hexagonal CrN (P63mc) was studied in MACE-MPA-0 (machine-learned potential), where its total-energy difference E − E_P63/mmc equals -26.75 meV/atom.

tetragonal In2Co2Ir2ZrHf (P-4m2) (-2.4% (001) biaxial strain, out-of-plane dimension fixed) was studied in r²SCAN, where its average DOS within approximately ±0.2 eV of the Fermi level equals 0.297 states/eV per atom, its near-EF spin polarization equals 82.22 %, its largest on-site spin moment equals 1.321 μB, its μ_orb of the most magnetic element equals 0.030 μB and its average in-plane stress (tensile positive) equals -10.42 GPa.

Within r²SCAN, tetragonal VGe2 (I4/mmm) is found to have an elastic-constant Debye temperature TD of 526.1 K.

Within PBEsol, Fe5Ni6Al (Immm) (+0.75% uniaxial strain along [001]) is found to have an average DOS within approximately ±0.4 eV of the Fermi level of 0.796 states/eV per atom, a near-EF spin polarization of -33.99 %, a largest on-site spin moment of 2.663 μB, a strain energy per atom of 0.226 meV/atom and an axial stress under uniaxial loading (tensile positive) of 0.980 GPa.

Within PBEsol, rhombohedral TiMnCl6 (R-3) is found to have an elastic modulus C44 of 27.02 GPa, a largest on-site spin moment of 4.269 μB, a Poisson's ratio (Voigt–Reuss–Hill average) of 0.177, a polycrystalline longitudinal sound velocity of 4.356 km s⁻¹, an aggregate shear-wave velocity VS of 2.727 km s⁻¹ and an elastic-constant Debye temperature TD of 320.9 K.

Within DD-r2SCANH, rhombohedral TiAl2BaO6 (R-3) is found to have a calculated VBM–CBM gap of 6.36 eV.

Within MS1, tetragonal Ca2Sr2Sb2Se (I4/mmm) is found to have a volume of 35.6 A^3/atom.

Within PBEsol, tetragonal NiMnCoFe3 (P4mm) (biaxial ε∥ = +0.8%, (001) plane) is found to have a volume of 11.0 A^3/atom.

Within PBEsol, monoclinic InAlHgS2Te2 (C2) is found to have a hole eff. mass (directional harmonic avg.) of 0.239 m_0.

monoclinic Li2GeSe3 (Cm) was studied in PBEsol+D3(BJ) (remark: doubtful: it includes the strain energy of another functional's geometry), where its enthalpy of formation equals -0.62 eV/atom.

Within rVV10, trigonal ReNbS3Se (P3m1) is found to have an average DOS within approximately ±0.2 eV of the Fermi level of 0.781 states/eV per atom, a near-EF spin polarization of 35.79 %, a G_VRH of 11.91 GPa, a modulus of elasticity (Hill average) of 32.95 GPa, an elastic modulus C11 of 82.68 GPa and an elastic modulus C12 of 65.08 GPa.

Within MS2, HgCoS2 (P63/mmc) (on the lattice of AuCoS2) is found to have an average DOS within approximately ±0.2 eV of the Fermi level of 0.470 states/eV per atom.

cubic IrMnZrGe (F-43m) was studied in PBEsol, where its hole eff. mass (directional harmonic avg.) equals 0.245 m_0, its G_VRH equals 77.25 GPa, its modulus of elasticity (Hill average) equals 207.2 GPa, its elastic modulus C11 equals 339.7 GPa and its elastic modulus C12 equals 156.7 GPa.

tetragonal Co4Ag (I4/m) (biaxial ε∥ = +3%, (001) plane) was studied in LDA, where its magnetic moment per atom equals 1.29 μB/atom.

La2P (I4/mmm) (-1.5% biaxial strain in the (001) plane) was studied in SevenNet-0 (machine-learned potential), where its strain energy per atom equals 2.490 meV/atom and its average in-plane stress (tensile positive) equals -0.995 GPa.

InAl2N2P (P3m1) was studied in MS1 (remark: doubtful: it includes the strain energy of another functional's geometry), where its enthalpy of formation equals -0.47 eV/atom.

Within r2SCANh, monoclinic GeF4 (C2/c) is found to have a calculated direct gap Eg,dir of 7.770 eV.

Within MACE-MPA-0 (machine-learned potential), hexagonal PdGdGe (P-62m) is found to have an elastic modulus C44 of 38.86 GPa, a Poisson's ratio (Voigt–Reuss–Hill average) of 0.347, a polycrystalline longitudinal sound velocity of 3.744 km s⁻¹, an aggregate shear-wave velocity VS of 1.811 km s⁻¹ and an elastic-constant Debye temperature TD of 221.7 K.

When In (A6, I4/mmm) is measured, the density is 7.31 g/cm³ (298 K). Within r²SCAN, In (R-3m) is found to have a calculated density of 5.835 g/cm³, an average nearest-neighbor distance ⟨dNN⟩ of 2.899 angstrom, a cell parameter a of 8.006 angstrom, a c of 21.19 angstrom and an average distance from the In site to its first coordination shell of 3.019 angstrom.

tetragonal NiPd2Cu2Co3 (P-4m2) (at the lattice parameters of Co3Pt2Pd2Ni) was studied in r²SCAN, where its average nearest-neighbor distance ⟨dNN⟩ equals 2.625 angstrom and its mean bond length between the Cu site and its 12 nearest neighbours equals 2.657 angstrom.

Within PET-OMat-S (machine-learned potential), hexagonal GaZnMg (P63/mmc) is found to have a bulk elastic modulus of 49 GPa.

Within rVV10, Mo2Re2S7Se (P3m1) (at 1 GPa) is found to have a volume of 18.4 A^3/atom.

As measured, unstrained AgInO2 (3-layer polytype, R-3m) has a smallest direct gap of 3.0 eV (powder, diffuse reflectance). 3R-AgInO2 (shear strain of +1.12% between the [1-100] and [11-20] directions) was studied in HSE12s, where its calculated direct gap Eg,dir equals 2.807 eV.

Si (I4/mmm) was studied in rVV10 (remark: doubtful), where its avg. Fermi velocity vF equals 17.16 10⁵ m/s.